Formula	Space group	Case	Theory	Remark	Result	observed
K2TaNbO6	Pm	-	PBE0@PBE	-	theoretical band gap 4.46 eV	KTa0.5Nb0.5O3 (alloy): band gap 3.6 eV
In2GaAl3N6	Cm	-	PBEsol	-	lattice constant a 12.02 Å; lattice constant b 3.246 Å; lattice constant c 7.715 Å; density 5.299 g/cm³; mean distance to the nearest neighbour 1.939 Å; β of the conventional cell 104.9 °	-
Al7P3As2Sb2	R3m	-1.5% isotropic strain within the (0001) plane	revTPSS	doubtful: the gap is so narrow that the bands may be crossed or inverted	theoretical smallest direct gap 0.968 eV	-
CaCd2As2	P-3m1	-	PBEsol+D3(BJ)	without LO-TO splitting	highest zone-center phonon frequency 200 cm-1	-
GeSiO4	F-43m	-	r2SCAN	-	volume 18.7 Å³/atom	-
VMo2TaC4	R3m	-3% isotropic strain within the (10-10) plane	PBE	-	density of states within about 0.2 eV of the Fermi level 0.491 states/eV per atom; energy relative to the unstrained cell 37.07 meV/atom; mean in-plane stress, positive in tension -19.54 GPa	-
Sc2Li2Sn	P4/mbm	-	PBE	-	density 3.658 g/cm³; mean distance to the nearest neighbour 2.639 Å; lattice constant a 6.722 Å; lattice constant c 4.471 Å; mean distance from the Li site to its 9 nearest neighbours 2.864 Å	-
ScAgO2	P63/mmc	-	r2SCAN	-	volume 13.8 Å³/atom	-
LuTlTe2	I4/mcm	-	AM05	doubtful: it includes the strain energy of another functional's geometry	formation energy -0.74 eV/atom	-
Si4CGe3	Amm2	+1.6% axial strain in the [010] direction	PET-OMat-S (machine-learned potential)	-	energy relative to the unstrained cell 2.425 meV/atom; uniaxial stress, positive in tension 2.497 GPa	-
Pb7C	Amm2	-	PW91	-	volume 34.0 Å³/atom	-
Mo	P63/mmc	at 6 GPa	PBEsol	-	volume 15.2 Å³/atom	Mo (Im-3m) at ambient pressure: volume 15.59 Å³/atom (diffraction)
Mg2ZnO3	I4/mmm	+1.5% isotropic strain within the (001) plane	rigid-ion Morse (force field)	-	energy relative to the unstrained cell 4.042 meV/atom; mean in-plane stress, positive in tension 4.429 GPa	-
CaHgP	P-62m	-	MACE-MPA-0 (machine-learned potential)	-	formation energy -0.53 eV/atom	-
TaMoN2	P-6m2	-	PBE	-	density of states within about 0.2 eV of the Fermi level 0.529 states/eV per atom; mean Fermi velocity 3.518 10⁵ m/s	-
Mg2Zn3O5	Imm2	-	MACE-MPA-0+D3(BJ) (machine-learned potential)	-	shear modulus (Hill average) 42.87 GPa; Young's modulus (Hill average) 116.2 GPa; Poisson's ratio (Hill average) 0.355; longitudinal speed of sound in a polycrystal 6.531 km/s; transverse speed of sound in a polycrystal 3.095 km/s; elastic Debye temperature 452.2 K	-
ScAgCl4	P2/m	-	PBE+D3(BJ)	doubtful	hole mass (harmonic mean over directions) 2.084 m_e	-
Be3ZnO3Se	Pm	+1.5% axial strain in the [100] direction	PBE	-	energy relative to the unstrained cell 1.087 meV/atom; uniaxial stress, positive in tension 2.445 GPa	-
AlB5N6	Amm2	at 4 GPa	rev-vdW-DF2	-	volume 8.8 Å³/atom	-
InPS3	Immm	-	PET-OMat-S (machine-learned potential)	without LO-TO splitting	highest zone-center phonon frequency 618 cm-1	-
Cd2SeS	P-4m2	+1.5% biaxial strain in the (001) plane, other dimensions held	SevenNet-0 (machine-learned potential)	-	energy relative to the unstrained cell 3.858 meV/atom; mean in-plane stress, positive in tension 1.421 GPa	-
Zr3Si3N8	R3	-0.5% axial strain in the [0001] direction	PBE	-	hole mass (harmonic mean over directions) 1.926 m_e; energy relative to the unstrained cell 0.294 meV/atom; uniaxial stress, positive in tension -1.514 GPa	-
cubic BaTiO3	Pm-3m	uniaxial [110] strain of -2.4%, laterally clamped	SevenNet-l3i5 (machine-learned potential)	-	lowest optical phonon at the zone centre (negative if imaginary) -220.0 cm⁻¹	-
Mo3Ti4N7	C2/m	-	WC	-	theoretical band gap 0.00 eV	-